First-principles data

crystal; space group; method; result; experimental value
RbCd3Br7; C2/m; r2SCAN+rVV10; "number of electrons in occupied 4p states per Rb atom 6.0; occupied Rb 4p band center relative to the valence band maximum -9.33 eV; number of electrons in occupied 4d states per Cd atom 10; occupied Cd 4d band center relative to the valence band maximum -7.38 eV; number of electrons in occupied 4p states per Br atom 5.6; occupied Br 4p band center relative to the valence band maximum -1.55 eV"; -
tetragonal CaVRh2; P4/mmm, no. 123; r²SCAN; "principal component of the electric field gradient at the calcium site -4.48 ×10²¹ V/m²; EFG asymmetry parameter η at the Ca site 0.00; abs(CQ) for Ca 4.42 MHz; highest zero-field quadrupole resonance frequency of the Ca nuclei 0.948 MHz; principal component of the electric field gradient at the vanadium site -0.84 ×10²¹ V/m²; EFG asymmetry parameter η at the V site 0.00"; -
C10H26Cl2N6NiO8; P-1; r2SCAN+rVV10; "abs(CQ) for Cl 4.10 MHz; highest zero-field quadrupole resonance frequency of the Cl nuclei 2.32 MHz"; -
Sc3TiN4; Cmmm; r²SCAN; "modulus of rigidity (G) 183 GPa; Young's modulus 436 GPa; Poisson's ratio 0.19; volumetric mass density 4.59 g/cm³; bulk modulus (K) 234 GPa; elastic anisotropy (universal index) 0.00"; -
rhombohedral Cs2Mg(SeO3)2; R-3m, no. 166; r2SCAN shifted to the HSE06 gap; "long-wavelength index of refraction 1.78; optical permittivity ε_opt 3.16; RI at 589 nm 1.80; optical anisotropy Δn in the long-wavelength limit 0.117; birefringence Δn at 589 nm 0.126; reciprocal dispersive power 43"; -
monoclinic EuCl3·6H2O; P2/c, no. 13; r2SCAN+rVV10; mean atomic volume 11.0 A^3/atom; volume = 11.35 Å³/atom (diffraction)
monoclinic HgP2; P2_1/c, no. 14; r²SCAN; "mh* along c 0.10 m₀; mh* normal to the bc plane 0.89 m₀; effective hole mass parallel to b 3.3 m₀"; -
barite-type CaSO4; Pnma; r2SCAN shifted to the HSE06 gap; "refractive index at 589 nm for light polarized along a 1.69; nb(589 nm) 1.67; n (E ∥ c, λ = 589 nm) 1.67"; "CaSO4 (γ, P6222): refractive index = 1.548 (at 589 nm, along c); CaSO4 (γ-anhydrite (soluble anhydrite, hexagonal), P6222): refractive index = 1.5 (at 589 nm, in the basal plane, varies with preparation method and temperature)"
orthorhombic TiPt2Ga2; Pmmn, no. 59; r²SCAN; "absorption cross section per unit volume of a small sphere in water from 400 to 700 nm 12 μm²/μm³; absorption cross section per unit volume of a small sphere in water from 700 to 1350 nm 5.4 μm²/μm³"; -
trigonal NaSrCeBr6; P-31c, no. 163; r2SCAN+U; site-resolved magnetic moment (Ce) 1.01 μB; -
rhombohedral Ti2Co2Sn; R-3m, no. 166; r²SCAN; computed band gap including spin-orbit coupling 0.00 eV; -
triclinic Sr2Ru7O18; P-1, no. 2; r²SCAN; "pressure coefficient of the band gap dE_g/dP -4.6 meV/GPa; computed band-gap deformation potential dE_g/d ln V 0.56 eV; computed direct-gap volume deformation potential aV 0.63 eV; fractional change in magnetic moment per fractional change in volume 0.28; bulk modulus (K) 123 GPa"; -
rhombohedral CuAu3Te2; R-3m, no. 166; r2SCAN+rVV10; "average atomic basin volume of copper from Bader analysis 12.9 Å³; average atomic basin volume of gold from Bader analysis 28.4 Å³; average atomic basin volume of tellurium from Bader analysis 31.4 Å³"; -
monoclinic Y6Bi2SbSe3; C2/m, no. 12; r2SCAN+rVV10; density of states at the Fermi energy 0.40 per eV per atom; -
triclinic strontium molybdenum trioxide (SrMoO3); P-1, no. 2; r2SCAN+U shifted to the HSE06 gap; "long-wavelength index of refraction 2.61; optical permittivity ε_opt 6.83; optical anisotropy Δn in the long-wavelength limit 0.679; birefringence Δn at 589 nm 0.961; photon energy at which the direct absorption coefficient reaches 1 μm⁻¹ 1.68 eV; computed onset–gap separation (E_onset − E_gap) 0.54 eV"; -
orthorhombic La7Ir2Sn2; Imm2, no. 44; r²SCAN; "number of electrons in occupied 5s states per Sn atom 1.3; barycentre of the filled part of the Sn 5s band referenced to the Fermi energy -7.02 eV; number of electrons in occupied 5p states per Sn atom 3.0; barycentre of the filled part of the Sn 5p band referenced to the Fermi energy -1.62 eV"; -
hexagonal CaScPd2As2; P6_3/mmc, no. 194; r²SCAN; "bare intraband plasma frequency ħω_p 3.88 eV; smallest principal Drude plasma energy ħω_p 3.40 eV; lowest bulk plasmon energy 11.78 eV; percentage of solar radiation absorbed by an opaque slab 58 %; fraction of daylight transmitted by a 10-nm-thick film 36 %; spectral width of the hyperbolic regime 0.00 eV"; -
rhombohedral Rb2HgGeBr6; R-3, no. 148; r2SCAN+rVV10 shifted to the HSE06 gap; "long-wavelength index of refraction 2.39; optical permittivity ε_opt 5.69; RI at 589 nm 2.34; optical anisotropy Δn in the long-wavelength limit 0.026; birefringence Δn at 589 nm 0.031; photon energy at which the direct absorption coefficient reaches 1 μm⁻¹ 1.93 eV"; -
Pd8Bi2Sb; C2/m; r²SCAN; density of states at the Fermi energy including spin-orbit interaction 0.43 per eV per atom; -
hexagonal Zr5SiSb3; P6_3/mcm, no. 193; r²SCAN; "spectral width of the hyperbolic regime 0.00 eV; average interband ε₂ between 800 and 2500 nm 43"; -
cubic Ca2Fe2O7; Fd-3m, no. 227; r2SCAN+U; site-resolved magnetic moment (Fe) 3.03 μB; -
monoclinic Ag2SbAsTe4; P2/m, no. 10; r2SCAN+rVV10; "unscreened plasma frequency 3.16 eV; root-mean-square Fermi velocity 5.70 ×10⁵ m/s; resistivity–mean free path product (ρλ) 31.3 ×10⁻¹⁶ Ω m²; ωp,min 3.07 eV; largest principal plasma frequency 3.28 eV; best-axis ρλ 30.2 ×10⁻¹⁶ Ω m²"; -
Rb2CaEuP2; P-4m2; r2SCAN+rVV10; "electron density-of-states effective mass 0.47 m₀; effective density of states for electrons at T = 300 K 8.2e+18 cm^-3; ΔE to next CB (same spin) 0.10 eV; spacing between the uppermost valence band and the next one of like spin 0.00 eV"; -
Ca2AuP; R-3m; r2SCAN+rVV10; "principal component of the electric field gradient at the calcium site 1.95 ×10²¹ V/m²; EFG asymmetry parameter η at the Ca site 0.00; abs(CQ) for Ca 1.92 MHz; highest zero-field quadrupole resonance frequency of the Ca nuclei 0.412 MHz; principal component of the electric field gradient at the phosphorus site 4.02 ×10²¹ V/m²; EFG asymmetry parameter η at the P site 0.00"; -